According to r2SCAN, Bi1 In1 S2 in #160 (remark: doubtful: this method may have relaxed the cell to another structure than the given one) has a calculated smallest direct gap of 1.012 eV. At the HSEsol level, Cu2 Se1 Sn1 Te3 Zn1 in #8 (+2% biaxial strain parallel to (001)) (remark: doubtful) shows a calculated smallest direct gap of 0.487 eV. At the sX-LDA level, HfSe2 in R-3m (at 2 GPa) shows a calculated smallest direct gap of 1.681 eV. Experiment gives HfSe2 (1T, P-3m1) at ambient pressure a smallest direct gap of 2.02 eV (reflectivity). According to HSE06, Ac1 Ag1 O1 Te1 in #129 has a calculated smallest direct gap of 2.150 eV. At the GW (G₀W₀@HSE06) level, ilmenite-type zinc metagermanate shows a calculated smallest direct gap of 5.489 eV. At the HISS level, Al1 Ga1 Mg1 S1 Se1 Te2 in #1 (+1.5% (010) biaxial strain, out-of-plane dimension fixed) shows a calculated smallest direct gap of 3.075 eV. At the HSE06 level, half-Heusler lithium zinc arsenide in #216 (at a pressure of 1.5 GPa) shows a calculated smallest direct gap of 1.751 eV. Measurements on LiZnAs (F-43m) at ambient pressure find a band gap of 1.51 eV (300 K, optical absorption edge). At the B1WC level, wurtzite magnesium telluride shows a calculated smallest direct gap of 3.295 eV. In experiments on it, the band gap is 3.49 eV (β, wurtzite, direct). According to HSE06, Sc2ZnSnO6 in R3 (+2% uniaxial strain along [0001], other dimensions held) has a calculated smallest direct gap of 4.746 eV. At the DD-r²SCANH+SOC level, Hf2 S2 Se4 Sn1 in #156 (+2% uniaxial deformation along [11-20]) shows a calculated smallest direct gap of 2.092 eV. At the r2SCAN level, XeF$_2$ (xenon(II) fluoride) in #139 (at a pressure of 2 GPa) shows a calculated smallest direct gap of 3.269 eV. At the PBEsol+D3 level, Al1 As2 B2 P1 in #44 (at a pressure of 10 GPa) shows a calculated smallest direct gap of 0.990 eV. At the r²SCANh level, Cd1 Cu2 Ge1 Se3 Te1 in #8 (-1% uniaxial deformation along [010]) shows a calculated smallest direct gap of 0.673 eV. At the MS0 level, Se1 Sr3 Te2 in #164 (at the lattice parameters of Ba$_3$SeTe$_2$) shows a calculated smallest direct gap of 2.818 eV. According to B3LYP+SOC, Y2Ge2O7 in C2/m has a calculated smallest direct gap of 6.207 eV. At the HSE06 level, Ca4 Cd1 S6 Sr1 in #12 (at the lattice parameters of SrCa$_4$CdSe$_6$) shows a calculated smallest direct gap of 3.144 eV. According to TPSSh, Cs2 Ge1 Hg1 S4 in #5 has a calculated smallest direct gap of 3.045 eV. At the HSE06 level, Cd4PbS4Se in R3m (on the lattice of Cd4HgS4Se) shows a calculated smallest direct gap of 2.118 eV. At the vdW-DF-C09 level, Al2 B1 Ga1 N4 in #121 (-3% (001) biaxial strain, out-of-plane dimension fixed) shows a calculated smallest direct gap of 3.229 eV. At the MVS level, Hf4S5Te3 in Pm shows a calculated smallest direct gap of 0.466 eV. According to PBEsol0, Cd1 Hg6 Te7 in #160 has a calculated smallest direct gap of 0.520 eV. At the HSE06 level, Au1 Bi1 Te2 in #166 shows a calculated smallest direct gap of 1.584 eV. According to LDA+U, Al1 O6 Sr2 V1 in #225 has a calculated smallest direct gap of 1.537 eV. At the LDA level, Ge1 Hf2 O8 Ti1 in #21 (at the lattice parameters of Hf$_2$SnGeO$_8$) shows a calculated smallest direct gap of 2.862 eV.